Task: estimate the B3LYP result for a neutral Cs interstitial in Cs2ScCoBr6 (space group P-3m1) (30-atom cell).
Answer: calculated largest E<sub>g</sub> near the Fermi energy 2.112 eV, calculated electronic gap between occupied and empty levels 2.112 eV, total magnetic moment per cell 5 Bohr magnetons and highest spin magnetic moment among all atomic sites 1.867 Bohr magnetons

Task: estimate the DFT-HSE06 result for Al substituting for Ga (site 1 of 3) in In5Ga3P8 (space group R3m) (16.7% Al).
Answer: calculated largest E<sub>g</sub> near the Fermi energy 1.444 eV and calculated electronic gap between occupied and empty levels 1.444 eV

Task: estimate the DFT-HSE06 result for Sn<sub>3</sub>GeS<sub>3</sub>Se<sub>5</sub> (space group P3m1).
Answer: calculated largest E<sub>g</sub> near the Fermi energy 0.734 eV and calculated electronic gap between occupied and empty levels 0.734 eV

Task: estimate the DD-r2SCANH result for AuSbTe (space group C2/c).
Answer: calculated largest E<sub>g</sub> near the Fermi energy 0.760 eV and calculated electronic gap between occupied and empty levels 0.760 eV

Task: estimate the DFT-PBEsol result for FrNaH2 (space group P4/nmm).
Answer: calculated largest E<sub>g</sub> near the Fermi energy 2.371 eV and calculated electronic gap between occupied and empty levels 2.371 eV

Task: estimate the DFT-HSE06 result for ZnBi<sub>2</sub>MnO<sub>6</sub> (space group R3).
Answer: calculated largest E<sub>g</sub> near the Fermi energy 2.238 eV, calculated electronic gap between occupied and empty levels 2.238 eV and highest spin magnetic moment among all atomic sites 2.732 Bohr magnetons

Q: What does DFT-HSE06 give for a neutral missing Se atom (next to 3 Cd and 1 Mg) in MgCdSSe (space group Cm) (36-atom supercell)?
A: The calculated largest E<sub>g</sub> near the Fermi energy is 2.458 eV and the calculated electronic gap between occupied and empty levels is 2.458 eV.

In the lab, undoped Ca3SiO (Imma) shows a band gap of 0.87 eV (powder, diffuse reflectance).
Q: What does DFT-HSE06 give for a substitutional Hf impurity at the Ca site (10-fold site) in Ca<sub>3</sub>SiO (space group Imma) (1-in-18 replacement)?
A: The calculated largest E<sub>g</sub> near the Fermi energy is 0.326 eV and the calculated electronic gap between occupied and empty levels is 0.000 eV.